First-principles data

Crystal & Symmetry & System & Method & Remark & Result & experimental value \\
\hline
PdSi & P2$_{1}$3 & - & PBE & - & volume per atom 14.5 Å³ per atom & PdSi (Pnma): volume = 14.65 Å³/atom (diffraction) \\
ordered Zn$_{0.25}$Cd$_{0.75}$S & P-43m & - & PBEsol+D3(BJ) & - & polycrystalline shear modulus in the Voigt-Reuss-Hill approximation 17.10 GPa; aggregate Young's modulus Y (VRH) 47.35 GPa; energy of mixing ΔE$_{mix}$ (reference states: ZnS and CdS, both in space group F-43m) 8.848 meV per atom; ν (Hill average) 0.385; polycrystalline longitudinal elastic wave velocity v$_{l}$ 4.348 km s⁻¹; polycrystalline shear wave velocity 1.883 km s⁻¹ & - \\
PtSSe & - & Se-site P ($\mathrm{P_{Se}}$) in a sheet, substitution level 1/12 & PBEsol & - & lattice constant a 3.622 Å; thickness t measured between outermost atomic centres 2.574 Å; mean distance between the dopant and its 3 nearest neighbours 2.308 Å; relative change in area per atom 0.395 % & - \\
ordered PbS$_{0.5}$Se$_{0.5}$ & R-3m & - & PBEsol & doubtful: the gap is so narrow that the bands may be crossed or inverted & calculated band gap E$_{g}$ 0.11 eV & PbS0.5Se0.5 (alloy, Fm-3m): band gap = 0.33 eV (300 K) \\
BaAg$_{2}$Ga & R-3m & - & optB88-vdW & - & DOS within ~0.2 eV of E$_{F}$ 0.549 states/eV per atom; Fermi velocity averaged over the Fermi surface 5.675 10⁵ m/s & - \\
Hf$_{2}$S & P6$_{3}$/mmc & (10-10) surface, 11.7-Å-thick slab & vdW-DF-cx & - & DOS within ~0.2 eV of E$_{F}$ 0.729 states/eV per atom & - \\
SnSb$_{2}$Te$_{4}$ & R-3m & neutral Te-on-Sn antisite defect ($\mathrm{Te_{Sn}}$), 28-atom cell, chemical potentials of the pure elements & r2SCAN+rVV10 & - & defect formation enthalpy ΔH$_{f}$ 1.56 eV & - \\
Si3Ge5 & P-43m & - & PBE & - & polycrystalline shear modulus in the Voigt-Reuss-Hill approximation 52.55 GPa; aggregate Young's modulus Y (VRH) 126.2 GPa; ν (Hill average) 0.201; empirical Vickers hardness estimate 7.935 GPa; polycrystalline longitudinal elastic wave velocity v$_{l}$ 5.845 km s⁻¹; polycrystalline shear wave velocity 3.576 km s⁻¹ & - \\
YTaO$_{4}$ & P2$_{1}$ & (100) surface, 5.1-Å-thick slab & PBE & - & CBM depth below vacuum 3.77 eV & - \\
HfZrTiSe$_{6}$ & P3m1 & neutral Se vacancy ($\mathrm{V_{Se}}$) (site 6 of 6), 36-atom supercell & PBE+D3(BJ) & - & average nearest-neighbor outward relaxation at the defect site 0.252 Å; max. displacement of host atoms 0.266 Å & - \\
MoO3 & Pm-3m & - & PBEsol0 & - & calculated band gap E$_{g}$ 1.44 eV & MoO3 (orthorhombic alpha-MoO3, Pnma): band gap = 3.2 eV \\
ordered Cd$_{0.5}$Zn$_{0.5}$O & Pmc2$_{1}$ & - & PBE & - & volume per atom 14.6 Å³ per atom & - \\